First-principles data

Q: What does rev-vdW-DF2 give for Lu₂Au₂SnGe [P3m1] (2/2 superlattice)?
A: The calculated band gap is 0.00 eV.

Task: estimate the r2SCAN+D3(BJ) result for a sheet of Ga2TeSe.
Answer: calculated band gap 1.73 eV

Q: What does PBE+D3 give for ZnHgSTe [P3m1]?
A: The calculated band gap is 0.00 eV.

Q: What does DFT-PBE give for HfZrCN [C2/m] (1/1 superlattice)?
A: The calculated band gap is 0.00 eV.

Q: What does DFT-r2SCAN give for HgMgSeTe [Pmm2]?
A: The calculated band gap is 0.73 eV.

Q: What does DFT-PBEsol give for NaLiMgGeO₄ [C2/m] (2/2 superlattice)?
A: The calculated band gap is 3.10 eV.

Q: What does HSE06@PBE give for ordered AlSb₀.₅As₀.₅ [P4̄m2] (2/2 superlattice)?
A: The calculated band gap is 1.75 eV.

Q: What does DFT-HSE06 give for an atomically thin sheet of MoSe₂ (two monolayers stacked with a 180° twist, selenium above molybdenum)?
A: The calculated band gap is 1.64 eV.

Task: estimate the HSEsol result for an atomically thin sheet of HfSe₂ (double layer, 180° relative rotation, Se facing a hollow of the other layer).
Answer: calculated band gap 1.16 eV

Task: estimate the GLLB-SC result for ordered ZnSe₀.₅S₀.₅ [P3m1] (2/2 superlattice).
Answer: calculated band gap 2.66 eV

Q: What does DFT (LDA) give for an atomically thin sheet of SnS₂ (bilayer, 0° twist, S atop Sn)?
A: The calculated band gap is 1.18 eV.

Q: What does HSE06@PBE give for CsSnClIBr [P4/mmm] (2 + 2 superlattice)?
A: The calculated band gap is 0.75 eV.

Q: What does DFT-PBEsol give for an atomically thin sheet of TaSe₂ (bilayer, parallel stacking, Se over Se)?
A: The calculated band gap is 0.00 eV.

Q: What does DFT-PBE give for La2Bi [I4/mmm]?
A: The calculated band gap is 0.00 eV.

Task: estimate the DFT-HSE06 result for AgCuIn₂Se₂S₂ [C2] (1/1 superlattice).
Answer: calculated band gap 0.91 eV

Q: What does PW91 give for AlGaN2 [Pmc21] (3 + 3 superlattice)?
A: The calculated band gap is 2.75 eV.

Q: What does HSE06@PBE give for NaAuO [Cmme]?
A: The calculated band gap is 3.06 eV.

Task: estimate the HSE06@PBE result for Sn₂SiGeC₄ [P4̄m2] (1/1 superlattice).
Answer: calculated band gap 1.98 eV

Q: What does PBEsol+D3(BJ) give for an atomically thin sheet of InSbTe₃?
A: The calculated band gap is 0.24 eV.

Task: estimate the DFT-HSE06 result for an atomically thin sheet of WS₂.
Answer: calculated band gap 2.39 eV

Task: estimate the GLLB-SC result for Hf₂ZrTiO₈ [P4̄m2] (1/1 superlattice).
Answer: calculated band gap 4.31 eV

Task: estimate the DFT-PBE result for TcNi [P4/mmm] (3/3 superlattice).
Answer: calculated band gap 0.00 eV

Task: estimate the DFT-PBE result for Cu3Au-type Ni₃Pt.
Answer: calculated band gap 0.00 eV

Task: estimate the HSE06@PBE result for a sheet of PbCl2 (two layers, parallel, Cl over Pb).
Answer: calculated band gap 3.99 eV

Q: What does PBE+SOC give for LaPd₂Ge₂ [I4/mmm]?
A: The calculated band gap is 0.00 eV.
In the lab, it shows a band gap of 0 eV (a metal, no gap).

Task: estimate the DFT-PBEsol result for an atomically thin sheet of ScSbSe₂Te.
Answer: calculated band gap 0.55 eV

Q: What does GW (G₀W₀@PBE) give for SnGeSi₂O₈ [Pm] (1/1 superlattice)?
A: The calculated band gap is 4.53 eV.

Q: What does HSE06@PBE give for an atomically thin sheet of Sb₂SeTe₂?
A: The calculated band gap is 1.18 eV.

Task: estimate the DFT-HSE06 result for NaAlS₂ [P3m1].
Answer: calculated band gap 1.64 eV

Q: What does HSEsol give for ZrSe₂ [P3̄m1] (remark: doubtful: the step to a band edge, which was taken from another method's bands, may not hold here)?
A: The calculated band gap is 0.59 eV.
Measurements on it find a band gap of 1.18 eV.

Q: What does DFT-r2SCAN give for CuRuRhNiAl₄ [Pmm2] (1/1 superlattice)?
A: The calculated band gap is 0.00 eV.

Q: What does DFT-HSE06 give for LaTeCl [Pnma]?
A: The calculated band gap is 1.59 eV.